First-principles data

compound	symmetry	measured	theory	result
Pb3Cu2Si2S8	C2	-	r²SCAN+rVV10	theoretical band gap 1.38 eV
Ag2ZrBr6	R-3	-	r²SCAN+rVV10	density 5.12 g/cm³; energy above competing phases 6 meV/atom; cohesive energy 3.42 eV/atom
CsLa2H2S2	P-3m1, #164	-	r2SCAN	density 4.50 g/cm³; energy above competing phases 51 meV/atom; cohesive energy 4.27 eV/atom; states at Fermi level 0.17 per eV per atom
Rb2Si5O11	C2, #5	-	HSE06	theoretical least direct gap 6.09 eV
spinel Y2CdS4	Fd-3m	density 3.94 g/cm³ (spinel, X-ray density)	r²SCAN+rVV10	density 3.95 g/cm³; energy above competing phases 6 meV/atom; cohesive energy 5.14 eV/atom
Os(0001), 160 °C, 10000 Pa	-	-	our DFT code (PBE)	lowest exchange energy with the second layer 0.00 eV; barrier of OH + H 0.79 eV
Cu/Ni3/Co1/Rh1/Zn1 multilayer under +2% strain	-	-	Quantum ESPRESSO (ultrasoft)	work function 4.56 eV
GeI2	R-3m	GeI2 (P-3m1): band gap 2.59 eV (optical measurement)	HSE06	theoretical band gap 2.59 eV
Ba in a 400 nm thick Ga20In16N36 layer doped to 1 × 10¹⁷ cm⁻³	-	-	HSE06 multiphonon and radiative capture in SRH statistics	log10 of the SRH lifetime -8.77 s
AuInCl6	C2, #5	-	r²SCAN+rVV10	formation energy -0.92 eV per atom
Ba2TeCl2	P-3m1, #164	-	HSE06	theoretical least direct gap 4.02 eV
LiAlPH	P3m1	-	r²SCAN+rVV10	density 1.74 g/cm³; cohesive energy 3.34 eV/atom
KRh2P2	I4/mmm, #139	-	vdW-DF3-opt2	density 5.22 g/cm³; states at Fermi level 0.29 per eV per atom
Ti5Ta2C2N6	P1, #1	-	r2SCAN	formation energy -1.50 eV per atom
CaLa2H8	P-3m1, #164	-	r2SCAN	net magnetic moment 0.00 μB per atom
anti-NiAs-type RhB	-	-	r2SCAN	density 9.35 g/cm³; energy above competing phases -64 meV/atom; cohesive energy 6.25 eV/atom; states at Fermi level 0.13 per eV per atom
Ge incorporated into Al40Ga6In2N48	-	-	HSE (32% exact exchange) with Kumagai-Oba charge correction	(+/−) depth 0.507 eV; correlation energy U -0.810 eV; optical ionisation energy 2.28 eV
Si:P (32 nm, 1×10²¹ cm⁻³) on Si:B (5×10¹⁸ cm⁻³) annealed 0.001 s at 1170 °C	-	-	our DFT code (PBEsol)	drive-in 2.05 nm; sheet resistance 157 Ω/sq; slope at the junction 0.446 nm/decade; active dopant at the surface 34.4 10¹⁹ cm⁻³
cubic perovskite SrCoO3	Pm-3m	density 5.605 g/cm³ (perovskite, from unit-cell volume)	r²SCAN+U	density 5.77 g/cm³; energy above competing phases 82 meV/atom; states at Fermi level 0.22 per eV per atom
LiBiCdCl6	R3, #146	-	r²SCAN+rVV10	net magnetic moment 0.00 μB per atom
AcPdSi	I41md	-	r2SCAN	volume 24.1 Å³ per atom
AlGaP2/Ge (cation-first stacking, ε_Ge = −1%)	-	-	PBEsol	size of the barrier's strain 3.01 %
4H-SiC, doped with 10^20.2 cm⁻³ Al, grown at 1700 °C with anion share 1	-	-	VASP (PBEsol)	log10 of the holes per cm³ 19.77; acceptor level 0.160 eV; log10 of the compensating charge per cm³ 16.05; supersaturation -0.0389 eV
PbZnCl6	C2	-	r²SCAN+rVV10	volume 25.4 Å³ per atom